At the PBEsol+D3 level, C4H15B11Br6Ge in P-1 shows a calculated bandgap energy of 3.73 eV. At the HSE06 level, AgZnAlSe₃ in Cm (71% unlike-species pairs, Cm ordering) shows a calculated bandgap energy of 1.61 eV. According to PBEsol+DMFT, Sc₂CoAs in Amm2 (biaxially strained by +1.2% in the (010) plane) has a calculated bandgap energy of 0.00 eV. At the HSE06 level, In3GaAs4 in I4/mmm (at 2 GPa) shows a calculated bandgap energy of 0.00 eV. Measurements on In3GaAs4 (alloy, F-43m) at ambient pressure find a band gap of 0.57 eV (13 K, photoluminescence). According to LDA, NbZr₂SiC₄ in P3m1 (keeping the NbTi₂SiC₄ lattice) has a calculated bandgap energy of 0.00 eV. According to PBEsol, CuMn₂Se₄ in Fd-3m (up-up-down-down antiferromagnetic order) has a calculated bandgap energy of 0.00 eV. According to r2SCAN-L, LaNbP₂ in R-3m has a calculated bandgap energy of 0.00 eV. At the optPBE-vdW level, ScAuAl in P-62m shows a calculated bandgap energy of 0.00 eV. At the PBEsol level, Sr₂MgPb₃ in Cm shows a calculated bandgap energy of 0.00 eV. At the r2SCAN level, Cs8SeSTe2 in P2/m shows a calculated bandgap energy of 2.13 eV. At the DD-r2SCANH level, BaB₂F₈ in P-3m1 (keeping the SrB₂F₈ lattice) shows a calculated bandgap energy of 14.40 eV. According to ωB97X, Rb₂PbTe₂ in Ibam (biaxially strained by -0.75% in the (001) plane) has a calculated bandgap energy of 5.44 eV.